MgSe3Te3Zn5 in P3m1, strained +2.25% in shear between [11-20] and [0001] by vdW-DF-cx => calculated E_gap 0.8 eV
Cr4HfN6Zr in P3m1 by PBEsol => calculated E_gap 0.0 eV
NbO10Ta2V in Pm by HSE06 => calculated E_gap 2.8 eV
AlNbO8TaY in P2, +2% strain along [010], no Poisson relaxation by PBE0@PBE => calculated E_gap 6.0 eV
4H-germanium in P6_3/mmc, (0001) biaxial strain, ε = +0.75% by LDA => calculated E_gap 0.0 eV
AlGa3In2N6 in P31m, +3% strain along [1-100], no Poisson relaxation by HSE06@PBE => calculated E_gap 2.2 eV
Ba2HfO6Zr in P4/mmm, [110] axis strained uniaxially by -0.5% by HSE06@PBE => calculated E_gap 5.2 eV
cadmium difluoride, 2D form, +3.2% uniaxial strain along the shortest lattice vector by PBE => calculated E_gap 3.8 eV
AsB2Sb in R3m, [0001] axis strained uniaxially by -2% by HSEsol => calculated E_gap 1.3 eV
CoCuNb in Imma, [001] axis strained uniaxially by -2.4% by r2SCAN => calculated E_gap 0.0 eV
K4SiCO6 in C2, at 8 GPa by HSEsol => calculated E_gap 4.8 eV
Al2GaO6Sc in R3 by HSE06 => calculated E_gap 6.6 eV
marcasite-type ruthenium diphosphide in Pnnm by r2SCAN => calculated E_gap 0.6 eV [experiment: optical gap = 1.0 eV (ceramic, 298 K, approximate, sintered, diffuse reflectance)]
gallium(III) antimonide-I, (001) biaxial strain, ε = -1% by WC => calculated E_gap 0.0 eV [experiment: unstrained GaSb (zinc-blende, F-43m): band gap = 0.68 eV (direct)]
Cd2SeTe in P3m1 by PW91 => calculated E_gap 0.3 eV
MoS3SeW in Pm by r2SCAN+rVV10 => calculated E_gap 0.9 eV
AlBN2 in P3m1, -1.6% biaxial strain in the (0001) plane by GW (G₀W₀@PBEsol) => calculated E_gap 5.3 eV
cobaltous carbonate in R-3c, [0001] axis strained uniaxially by -1.5% by PBE => calculated E_gap 0.5 eV
phenacite-type trigermanium tetranitride by PBE0@PBE => calculated E_gap 4.2 eV
In2PAs in P-4m2, +1.5% uniaxial strain along [001] by HSE06 => calculated E_gap 0.9 eV
beta-trisilicon tetranitride, (0001) biaxial strain, ε = -1.6% by GFN1-xTB (tight binding) => calculated E_gap 5.3 eV [experiment: unstrained Si3N4 (amorphous): band gap = 5.0 eV (298 K)]
Hg2Te3Zn in C2 by HSE06@PBE => calculated E_gap 0.8 eV
CaCdF4 in P4/mmm, (100) biaxial strain, ε = +1.6% by GW (G₀W₀@PBEsol) => calculated E_gap 6.9 eV
LiV2O4 in P21/m by r2SCAN (remark: doubtful: so small a gap may close between the k-points) => calculated E_gap 0.1 eV
CsCu3S2 in P-3m1, -4.5% uniaxial strain along [1-100], other dimensions held by r2SCAN+D3(BJ) => calculated E_gap 1.7 eV
B20 RuGe in P213, at 2 GPa by HSE06@PBE (remark: doubtful: the step to a band edge, which was taken from another method's bands, may not hold here) => calculated E_gap 0.2 eV [experiment: RuGe (B20 cubic, P213) at ambient pressure: band gap = 0.15 eV (ceramic, electrical resistivity)]
AsGe2SbTe5 in P3m1 by HSE06 (remark: doubtful: the step to a band edge, which was taken from another method's bands, may not hold here) => calculated E_gap 0.3 eV
KLiSnN2 in P-4m2, +1% biaxial strain in the (100) plane, other dimensions held by GW (G₀W₀@PBEsol) => calculated E_gap 1.2 eV
MoNbS3Se in P3m1, (0001) biaxial strain, ε = +3.6% by BLYP => calculated E_gap 0.0 eV
Ba3O9Ru2Sn in Cmmm by r2SCAN => calculated E_gap 0.0 eV
Pt3Ru5 in P-6m2, +2% biaxial (0001) strain at constant perpendicular cell length by vdW-DF-C09 => calculated E_gap 0.0 eV
ClNZn2 in P3m1 by PBE => calculated E_gap 0.0 eV [experiment: ClNZn2 (Pna21): band gap = 3.21 eV]